Compound; Symmetry; System; experiment; Theory; Remark; Result
MoCs2OF5; I4mm; (001) plane strained biaxially by -3.6%; -; mBJ; -; largest local spin magnetic moment μ_spin 0.933 Bohr magnetons
ordered Sc0.25In0.25Al0.5N; P-4m2; -; -; PET-OMat-S+D3(BJ) (machine-learned potential); -; incompressibility 163 GPa
Rb2CP2; C2/m; -; -; PBEsol; -; "mean electronic dielectric constant ε∞ 3.999; isotropically averaged refractive index n(λ → ∞) 2.000; lowest zone-centre optic mode frequency (negative when imaginary) 12.02 cm-1"
HgAgSr2; Amm2; -; -; rev-vdW-DF2; -; mean atomic volume 32.5 Å³ per atom
Ag3La2Ba; P4/mmm; -; -; r²SCAN; -; ρ0λ along c 20.53 10⁻¹⁶ Ω m²
CoIrNi4Cu2; I4/mmm; -; -; HSE06; -; net magnetization 0.76 μ_B/atom
AlCu2Ca; P63/mmc; -; -; r2SCAN+D3(BJ)-ATM; -; D(E) averaged from about 0.2 eV below to about 0.2 eV above EF 0.416 states/eV per atom
Bi3Cd4Na2K2As; I4mm; -; -; LDA; doubtful: it includes the strain energy of another functional's geometry; E_mix (ref. KNaCd2Bi2 and KNaCd2As2, both P4mm) 15.21 meV per atom
Ge2Si5C; Pmm2; -; -; PET-OMat-S (machine-learned potential); -; formation enthalpy 0.18 eV/atom
Sr2CdSb2; Cmc21; -; -; r²SCAN; -; lowest zone-centre optic mode frequency (negative when imaginary) 52.10 cm-1
Al2GeTe; I-42d; -; -; PET-OMAD-S (machine-learned potential); -; "second-order elastic constant C44 34.17 GPa; νH 0.284; longitudinal wave speed cL in a polycrystal 4.673 km/s; vt (polycrystal) 2.565 km/s; θD^el 285.4 K"
L12 Pt3Ni; Pm-3m; -; -; LDA; -; largest local spin magnetic moment μ_spin 0.680 Bohr magnetons
GaPt7; Fm-3m; -; -; PBEsol; -; formation enthalpy -0.22 eV/atom
AgCNTe; Cm; -; -; HSE06; -; computed band gap 2.66 eV
ZnO2; Pa-3; -; ZnO2 (Pa-3): band gap 4.5 eV (nanostructure, optical measurement); BLYP; -; computed band gap 2.17 eV
SrCoO6Br; P312; -; -; r²SCAN; -; mean atomic volume 12.4 Å³ per atom
ordered Mg0.5Hg0.25Zn0.25Se; P3m1; -; -; PBEsol; -; incompressibility 51 GPa
SnCu3; P63/mmc; (0001) plane strained biaxially by +1%; -; PBEsol; without LO-TO splitting; top zone-centre optical mode 230 cm-1
ordered Mg0.5Cd0.5F2; I41md; -; -; optB86b-vdW; doubtful: it includes the strain energy of another functional's geometry; formation enthalpy -2.96 eV/atom
PdCo3Ni2; P-6m2; (11-20) plane strained biaxially by -1.5%; -; LDA (VWN); -; "D(E) averaged from about 0.2 eV below to about 0.2 eV above EF 1.102 states/eV per atom; spin polarisation in the vicinity of the Fermi level -70.21 %; largest local spin magnetic moment μ_spin 1.771 Bohr magnetons"
PbCd2ZnSe4; Pm; -; -; PBEsol; -; mean atomic volume 27.6 Å³ per atom
Zn6CuZr2; P6/mmm; -; -; SG4; -; D(E) averaged from about 0.2 eV below to about 0.2 eV above EF 0.429 states/eV per atom
AlTlBeSe4; I-4; -; -; PBEsol; doubtful; "mean electronic dielectric constant ε∞ 8.950; isotropically averaged refractive index n(λ → ∞) 2.992"
SnCu7; Fm-3m; -; -; rVV10; -; mean atomic volume 13.6 Å³ per atom